crystal, symmetry, system, method, remark, result, measured
HgZnS2, I-42d, -, PET-MAD-S 1.6 (machine-learned potential), -, formation enthalpy -0.62 eV atom⁻¹, -
In2AgLiSe4, I-4, -, PBEsol, doubtful, mean high-frequency relative permittivity 7.844; static refractive index n(0) averaged over directions 2.801, -
ZrN, R3m, -, r2SCAN, -, "DOS within ~0.2 eV of EF 0.103 states/eV per atom; ħω_p (directional average) 1.574 eV; Drude ħω_p (ab-plane component) 1.668 eV; intraband plasma frequency ωp (E ∥ c) 1.367 eV; mean ρ0 × λ over crystal directions 69.37 10⁻¹⁶ Ω m²; bulk resistivity × MFP, basal plane 58.93 10⁻¹⁶ Ω m²", "ZrN (Fm-3m): plasma energy = 7.35 eV (film, 295 K, Drude-Lorentz fit to published optical spectra), plasma energy = 8.07 eV (at room temperature, by spectroscopic ellipsometry, on an epitaxial film)"
PdBaGe3, I4mm, under 2 GPa, r2SCAN, without LO-TO splitting, maximum zone-center phonon frequency (no LO-TO splitting) 210 cm^-1, -